Simulation summary

formula, symmetry, system, experiment, theory, remark, result
ordered Cd0.25Zn0.75S, "P-43m, #215", -, -, PET-OMat-S (machine-learned potential), -, Tr(κL)/3 at 300 K 14.08 W m-1 K-1; directionally averaged lattice thermal conductivity at 300 K without isotope scattering 14.87 W m-1 K-1
ZrTiGe, "P4/nmm, #129", -, -, vdW-DF2, -, volume 19.3 A^3/atom
MgTlBiCl6, P312, -, -, r2SCAN+rVV10+SOC, -, volume 29.8 A^3/atom
ZrPt2S2Te4, "P3m1, #156", -, -, r2SCAN+rVV10, -, wavenumber of the lowest-lying optical phonon at the Brillouin zone centre (negative if imaginary) 24.42 cm⁻¹
In5GaN6, "C222, #21", -, -, PET-MAD-S 1.6 (machine-learned potential), -, wavenumber of the lowest-lying optical phonon at the Brillouin zone centre (negative if imaginary) 107.4 cm⁻¹; Tr(κL)/3 at 300 K 61.29 W m-1 K-1; directionally averaged lattice thermal conductivity at 300 K without isotope scattering 62.05 W m-1 K-1
LiMgInO3, Imm2, -, -, HSE06 hybrid DFT, -, a-axis lattice constant 3.097 Å; unit cell dimension b 4.252 Å; c-axis length 9.293 Å; density 5.265 g/cm3; average nearest-neighbor distance ⟨dNN⟩ 2.122 Å; mean nearest-neighbour (NN) distance of indium for a coordination number of 6 2.168 Å
Sr2Lu2Cu2Se3S3, Cm, -1.5% uniaxial strain along [010], -, DFT (PBEsol), -, calculated Eg^dir 1.124 eV
KH2I, "Pmmn, #59", -, -, DFT (PBEsol), without LO-TO splitting, highest phonon wavenumber at q = 0 (without LO–TO splitting) 4194 cm⁻¹
LiBS2 (lithium metathioborate), "I-42d, #122", -, -, vdW-DF2, -, second-order elastic constant C13 55.32 GPa; second-order elastic constant C33 90.26 GPa; second-order elastic constant C44 59.37 GPa; Poisson's ratio (Voigt–Reuss–Hill average) 0.251; polycrystalline P-wave velocity 7.465 km s⁻¹; aggregate shear-wave velocity VS 4.303 km s⁻¹
Sn5GeSi3C, "Cm, #8", (001) in-plane biaxial strain of -4.5%, -, DFT (PBEsol), -, volume 23.4 A^3/atom
Hf3CN2, "I4/mmm, #139", lattice fixed to that of Ti3CN2, -, MS0, -, average DOS within approximately ±0.2 eV of the Fermi level 0.193 states/eV per atom
NiSe, P42/mmc, -, NiSe (P63/mmc): volume 15.51 Å³/atom (diffraction), r2SCAN meta-GGA, -, volume 18.5 A^3/atom
KAgF6, "R-3m, #166", -, -, r2SCAN+D4, without LO-TO splitting, highest phonon wavenumber at q = 0 (without LO–TO splitting) 630 cm⁻¹
Hf3Ru2Au, "P4/mmm, #123", -, -, DFT (PBEsol), -, wavenumber of the lowest-lying optical phonon at the Brillouin zone centre (negative if imaginary) 54.35 cm⁻¹
Si6CSn3Ge2, "C2, #5", -, -, HISS+SOC, doubtful, calculated energy band gap 0.43 eV
SrBi2ZrO6, "R3, #146", -, -, HSE12s, -, calculated energy band gap 4.32 eV
CsTlCu2Br3Cl, "P1, #1", -, -, r2SCAN meta-GGA, -, longest Cl–X distance (X = first-shell neighbor) 2.124 Å
Nb4AsP3, Pmm2, -4.5% biaxial strain in the (001) plane, -, PET-MAD-S 1.6 (machine-learned potential), -, volume 15.6 A^3/atom
ZnTiF6 (zinc hexafluorotitanate), "C2/m, #12", -, -, DD-RSH-CAM, -, calculated Eg^dir 11.18 eV
Ba2SnS4, Ama2, -, -, DFT (PBEsol), without LO-TO splitting, highest phonon wavenumber at q = 0 (without LO–TO splitting) 339 cm⁻¹
NaSr2InI2Br4, "P1, #1", -, -, DFT-LDA, -, calculated Eg^dir 3.155 eV
ordered Ta0.25Nb0.75Ga, "Cm, #8", -, -, r2SCAN meta-GGA, -, mean nearest-neighbour (NN) distance of niobium for a coordination number of 11 2.902 Å; mean nearest-neighbour (NN) distance of tantalum for a coordination number of 11 2.902 Å
NiAs-type palladium monotelluride, -, +2.4% strain applied along the [1-100] axis, -, v2-sregTM, -, average DOS within approximately ±0.2 eV of the Fermi level 0.523 states/eV per atom
famatinite Cu3SbS4, "I-42m, #121", -, -, TM, -, average DOS within approximately ±0.2 eV of the Fermi level 0.168 states/eV per atom